Compound  Symmetry  Case  measured  Functional  Remark  Result
Ba2ZnSeO6  Fm-3m  -1.2% biaxial strain in the (001) plane  -  r2SCAN  -  density 6.780 g/cm³; mean distance to the nearest neighbour 2.052 Å; shortest distance from Ba to its first shell of neighbours 2.794 Å; longest distance from Ba to its first shell of neighbours 2.833 Å; strain normal to the (001) plane 1.885 %
Mg₂CaSb₂  P3̄m1, No. 164  +1.5% uniaxial strain parallel to [112̄0]  -  r2SCAN  -  energy relative to the unstrained cell 1.430 meV/atom; uniaxial stress, positive in tension 1.083 GPa
Al₃PAs₂  Imm2, No. 44  -  -  PET-MAD-S 1.6 (machine-learned potential)  -  elastic Debye temperature 423.3 K
PtZrGe  F4̄3m, No. 216  -  -  PBEsol  without LO-TO splitting  highest zone-center phonon frequency 213 cm-1
rock-salt BaO  -  +1.2% (001) biaxial strain  -  r2SCAN  -  volume 21.6 Å³/atom
BaRbF₃  R3c, No. 161  -  -  TASK  doubtful  hole mass (harmonic mean over directions) 2.858 m_e
Sn2SiGe2  R3m  at 2 GPa  -  r2SCAN  -  density of states within about 0.2 eV of the Fermi level 0.086 states/eV per atom
Zn₂Mg₃S₃Se₂  R3m, No. 160  -  -  AK13  -  mean electronic relative permittivity 4.054; long-wavelength refractive index (mean over directions) 2.014; birefringence (extraordinary less ordinary index) -0.069
ZrBi₂SrO₆  R3̄, No. 148  -  -  MACE-MPA-0 (machine-learned potential)  -  lowest optical phonon at the zone centre (negative if imaginary) 68.20 cm⁻¹
wurtzite BeO  P63mc  at 2 GPa  BeO (wurtzite, P63mc) at ambient pressure: band gap = 10.6 eV  AK13  -  theoretical smallest direct gap 9.528 eV
cubic TaKO₃  -  -  electronic permittivity = 4.3 (single crystal, infrared reflectivity), refractive index = 2.24 (cubic perovskite, single crystal, paraelectric phase)  PBEsol  -  mean electronic relative permittivity 5.452; long-wavelength refractive index (mean over directions) 2.335; birefringence (extraordinary less ordinary index) 0.000
SrCaSe6  P-4  -  -  PBEsol  doubtful  mean electronic relative permittivity 11.90; long-wavelength refractive index (mean over directions) 3.450